{"formula": "Rb2SbBr6", "sg": "Fm-3m", "xc": "r2SCAN+rVV10", "atomic volume [Å³ per atom]": 33.2, "measured": "Rb2SbBr6 (I41/amd): volume = 34.54 Å³/atom (diffraction)"}
{"formula": "thiogallate-type Hg₂Se₄Sn", "xc": "DFT-HSE06", "calculated band gap Eg [eV]": 1.09}
{"formula": "Bi₃LiO₆", "sg": "R-3", "xc": "r2SCAN+D4", "ρ_calc [g/cm^3]": 8.75, "decomposition energy ΔEd (compound minus competing phases) [meV per atom]": 80}
{"formula": "K2AgPdF5", "sg": "P4/mmm", "xc": "r2SCAN+rVV10", "ΔEf [eV/atom]": -2.05}
{"formula": "Co₂P₂Th", "sg": "P4/nmm", "xc": "DFT-r2SCAN", "ρ_calc [g/cm^3]": 9.32, "decomposition energy ΔEd (compound minus competing phases) [meV per atom]": -62, "cohesive energy [eV/atom]": 5.47, "DOS(EF) [per eV per atom]": 0.29}
{"formula": "Cr₅O₁₂", "sg": "Fmm2", "xc": "r2SCAN+rVV10", "atomic volume [Å³ per atom]": 12.0}
{"formula": "As₂Se₃ (arsenic selenide)", "sg": "R-3m", "xc": "r2SCAN+rVV10", "ρ_calc [g/cm^3]": 5.56, "cohesive energy [eV/atom]": 2.95, "measured": "As2Se3 (amorphous, glass): density = 4.69 g/cm³; As2Se3 (phase not stated): cohesive energy = 2.93 eV per atom (heats of formation)"}
{"formula": "LaTiOsO6", "sg": "C2/m", "xc": "a learned potential, on a structure that the potential relaxed and DFT didn't", "volume after relaxation with a machine-learning interatomic potential instead of DFT [Å³ per atom]": 12.82, "E_f (MLIP energy and geometry, not DFT-relaxed) [eV/atom]": -2.562, "ML-potential decomposition energy (negative if stable, structure relaxed by the potential and not by DFT) [meV per atom]": 39}